Calculated properties

Compound & Space group & Case & Method & Remark & Result & experiment \\
\hline
Fe2Ni3Cu & P4/mmm & - & DFT-PBEsol & - & frequency of the lowest Γ-point optical mode (negative values denote imaginary frequencies) 113.5 cm-1 & - \\
Rb2K2AuICl2 & P2/m & - & DFT (r2SCAN) & - & orientationally averaged electronic relative permittivity εr,∞ 2.723; n_avg (long-wavelength limit, mean over directions) 1.650 & - \\
MoPt3 & I4/mmm & - & hybrid DFT (HSE06) & - & frequency of the lowest Γ-point optical mode (negative values denote imaginary frequencies) 125.0 cm-1 & - \\
beta-cristobalite silicon dioxide & I-42d & under biaxial strain of +4.5% in the (110) plane & non-SCC DFTB (tight binding) & - & volume per atom 15.2 Å³ per atom & unstrained SiO2 (P3221): volume = 13.03 Å³/atom (diffraction) \\
Al4Se3S & Cm & - & DFT (LDA) & - & orientationally averaged effective hole mass (harmonic average) 0.424 m_0 & - \\
γ′-gallium(II) selenide & R-3m & under biaxial strain of -3% in the (0001) plane & PBEsol+D3 & - & volume per atom 22.8 Å³ per atom & unstrained GaSe (P63/mmc): volume = 24.13 Å³/atom (diffraction) \\
Ag2In & C2/c & - & r2SCAN+rVV10 & - & electronic density of states near the Fermi level (within about 0.4 eV) 0.266 states/eV per atom & - \\
MgGa2GeN4 & I-42m & -0.5% [001] uniaxial strain & DFT (r2SCAN) & without LO-TO splitting & highest-frequency Γ mode without LO–TO splitting 729 cm-1 & - \\
copper(II) orthovanadate & P-1 & - & HISS & - & calculated bandgap 3.81 eV & band gap = 2.18 eV (powder, diffuse reflectance) \\
Ca3As2P & P-62m & -0.75% [0001] uniaxial strain & DFT-PBEsol & - & volume per atom 24.6 Å³ per atom & - \\
In2AlP2As & Cm & - & DFT-PBEsol & - & longitudinal sound velocity vl (polycrystalline) 5.047 km/s; isotropic aggregate VS 2.754 km/s; Debye characteristic temperature from elastic data 315.0 K & - \\
gallium orthoniobate & Pnc2 & - & TASK & - & orientationally averaged effective hole mass (harmonic average) 2.101 m_0 & - \\
W3Rh5 & Amm2 & - & N12 & - & volume per atom 14.3 Å³ per atom & - \\
caesium dichlorobromide & P6_3/mmc & - & HISS & - & calculated bandgap 4.51 eV & - \\
Pd3Ni3Ge2Si & P-62m & - & MACE-MPA-0 (machine-learned potential) & - & C44 72.99 GPa; Poisson's ratio (Hill) 0.345; longitudinal sound velocity vl (polycrystalline) 5.044 km/s; isotropic aggregate VS 2.455 km/s; Debye characteristic temperature from elastic data 346.1 K & - \\
In4AlPAs4 & Imm2 & - & r2SCAN+rVV10 & - & enthalpy of formation -0.40 eV atom⁻¹ & - \\
Au3PSe4 & Pmn2_1 & - & DFT (r2SCAN) & - & enthalpy of formation 0.02 eV atom⁻¹ & - \\
MgHfAu2 & Fm-3m & - & LAK & - & volume per atom 18.9 Å³ per atom & - \\
Al5As4Sb & I-4 & +0.8% uniaxial strain along [001] & DFT-PBEsol & - & frequency of the lowest Γ-point optical mode (negative values denote imaginary frequencies) 94.69 cm-1; mean phonon thermal conductivity κph at a temperature of 300 K 35.80 W m⁻¹ K⁻¹; in-plane (⊥ c) lattice thermal conductivity at 300 K 36.04 W m⁻¹ K⁻¹; lattice thermal conductivity parallel to c (300 K) 35.31 W m⁻¹ K⁻¹; isotopically pure lattice thermal conductivity κ_pure at 300 K, averaged over x, y and z 36.11 W m⁻¹ K⁻¹ & - \\
Mg2Cd4S3Se3 & P3m1 & under 1.5 GPa & DFT (r2SCAN) & - & calculated direct gap Eg,dir 1.633 eV & - \\
Ga3InS6 & R3 & - & WC & - & enthalpy of formation -0.58 eV atom⁻¹ & - \\
Au2AgZn & Pm & - & DFT (LDA) & doubtful & Fermi-surface average of vF 9.813 10⁵ m/s & - \\
BeCdGe2P4 & I-4 & - & DFT-PBEsol & without LO-TO splitting & highest-frequency Γ mode without LO–TO splitting 535 cm-1 & - \\
aluminum orthophosphate & P2_1 & under biaxial strain of -2.4% in the (001) plane & hybrid DFT (HSE06) & - & calculated direct gap Eg,dir 7.441 eV; strain energy 1.875 meV/atom; average in-plane stress (tensile positive) -0.804 GPa & - \\
Zr6Ta3Ir2Rh & Cmmm & under biaxial strain of +2.25% in the (100) plane & DFT (r2SCAN) & - & volume per atom 19.4 Å³ per atom & - \\
HfAgIn & P63/mmc & - & MACE-MPA-0 (machine-learned potential) & - & volume per atom 20.4 Å³ per atom & - \\
MgCdZn2Te4 & P3m1 & - & DFT-PBEsol & - & average electron effective mass 0.09 m_0 & - \\
Sr4TeSe3 & R-3m & - & hybrid DFT (HSE06) & - & calculated direct gap Eg,dir 3.167 eV & - \\
Zr6Cr3Ir2Pd & Cmmm & - & DFT-PBEsol & - & frequency of the lowest Γ-point optical mode (negative values denote imaginary frequencies) 84.84 cm-1 & - \\
Sn7Pb & P-43m & - & hybrid DFT (HSE06) & - & calculated bandgap 0.00 eV & - \\
FeCuP & P4/nmm & - & DFT (LDA) & - & calculated bandgap 0.00 eV & - \\
rock-salt lead(II) telluride & Fm-3m & - & r2SCAN+rVV10 & - & calculated bandgap 1.02 eV & band gap = 0.32 eV (298 K) \\